At the PBE0@PBE level, cesium hexafluoroantimonate [R-3] shows a theoretical band gap of 8.44 eV.

At the HSE06 level, AlBNP [P3m1] (-1.5% strain along the [1-100] axis, no transverse cell relaxation) shows a theoretical band gap of 1.82 eV.

According to revPBE, alpha-MoB2 [P6/mmm] has a theoretical band gap of 0.00 eV. When MoB2 (P6/mmm) is measured, the band gap is 0 eV (hexagonal, metallic, no gap).

At the HSE06 level, lithium hydride [Fm-3m] (at 20 gigapascals) shows a theoretical band gap of 3.76 eV.

According to HSE06@PBE, zircon-type ZrSiO<sub>4</sub> has a theoretical band gap of 6.89 eV. When it is measured, the band gap is 6.5 eV (body-centred tetragonal, approximate).

At the PBEsol level, CaF2-type nickel disilicide (uniaxial [001] strain of -2.25%) shows a theoretical band gap of 0.00 eV.

At the PBE level, AlGa<sub>2</sub>N<sub>3</sub> [P3m1] ((0001)-plane biaxial strain: +2%) shows a theoretical band gap of 1.93 eV. Experimentally, AlGa2N3 (alloy, P63mc) has a band gap of 4.09 eV (film, photoluminescence peak).

At the PBE level, AgFe<sub>3</sub> [Pm-3m] shows a theoretical band gap of 0.00 eV.

According to PBE0, zinc-blende CdTe [F-43m] (-3% uniaxial strain along [111], other dimensions held) has a theoretical band gap of 2.14 eV. In experiments on unstrained CdTe (F-43m), the band gap is 1.44 eV.

At the B3LYP level, ordered In<sub>0.25</sub>Al<sub>0.75</sub>As [R3m] shows a theoretical band gap of 2.11 eV.

At the LDA level, CGaTi<sub>2</sub> MAX phase shows a theoretical band gap of 0.00 eV.

According to r²SCAN, L12 TiIr3 [Pm-3m] has a theoretical band gap of 0.00 eV.

According to GW (G0W0@PBEsol), AlGaN<sub>3</sub>Sc [P3m1] has a theoretical band gap of 2.62 eV.

According to LDA, rocksalt hafnium mononitride has a theoretical band gap of 0.00 eV. In the lab, it shows a band gap of 0 eV (a metal, no gap).

At the GW (G0W0@PBE) level, zinc-blende CdS [F-43m] shows a theoretical band gap of 1.93 eV. In experiments on it, the band gap is 2.4 eV (sphalerite).

According to PBE0, TiSiC2 [R3m] (+1% biaxial strain in the (0001) plane) has a theoretical band gap of 2.78 eV.

According to HSE06@PBE, rocksalt strontium selenide has a theoretical band gap of 3.08 eV. When SrSe (Fm-3m) is measured, the band gap is 3.81 eV (NaCl type, single crystal, 2 K, indirect, X conduction band to Γ valence band).

According to LDA, NaHF2 [R-3m] (at 6 GPa) has a theoretical band gap of 7.29 eV.

According to PBE, ordered Cs<sub>0.25</sub>K<sub>0.75</sub>Cl [Pm-3m] has a theoretical band gap of 4.62 eV.

According to PBE, zincblende gallium antimonide (biaxially strained by +2% in the (001) plane, cell otherwise fixed) has a theoretical band gap of 0.00 eV. When unstrained GaSb (F-43m) is measured, the band gap is 0.73 eV (298 K).

At the GW (G0W0@PBE) level, 3C-SiC [F-43m] (at 9 GPa) shows a theoretical band gap of 2.14 eV. Experiment gives SiC (3C, F-43m) at ambient pressure a band gap of 2.42 eV (indirect, cryogenic temperature).

At the HSE06@PBE level, GaHSiSr [P3m1] ((0001)-plane biaxial strain: +1.2%) shows a theoretical band gap of 0.79 eV.

At the PBE level, rocksalt barium sulphide [Fm-3m] ((111)-plane biaxial strain: -0.75%) shows a theoretical band gap of 2.32 eV. When unstrained BaS (rock salt, Fm-3m) is measured, the band gap is 3.8 eV.

According to GW (G0W0@PBE), rocksalt barium telluride [Fm-3m] (uniaxial [001] strain of -0.75%) has a theoretical band gap of 2.44 eV.

According to HSE06@PBE, BrKO<sub>3</sub> [R3m] has a theoretical band gap of 4.86 eV.

At the PBEsol level, Ba2CuO2Cl [R-3m] (+1.5% uniaxial strain along [0001]) shows a theoretical band gap of 2.34 eV.

According to PBE, C<sub>2</sub>TiV [P4/mmm] has a theoretical band gap of 0.00 eV.

According to PBEsol, zinc-blende BP [F-43m] (+0.5% uniaxial strain along [111]) has a theoretical band gap of 1.10 eV. Experiment gives unstrained BP (zinc blende, F-43m) a band gap of 2.0 eV.

According to PW91, C<sub>2</sub>VZr [R-3m] has a theoretical band gap of 0.00 eV.

According to TASK, TiPdGe [F-43m] (at 10 GPa) has a theoretical band gap of 0.92 eV.

At the MS2 level, ordered Mg<sub>0.5</sub>Zn<sub>0.5</sub>O [P4/mmm] shows a theoretical band gap of 1.66 eV. Experiment gives Mg0.5Zn0.5O (alloy, P63mc) a band gap of 4.5 eV (film).

According to HSEsol, hexagonal LiO [P63/mmc] has a theoretical band gap of 4.35 eV. Measurements on LiO (P63/mmc) find an optical gap of 3.0 eV (powder, 295 K, UV/Vis diffuse reflectance).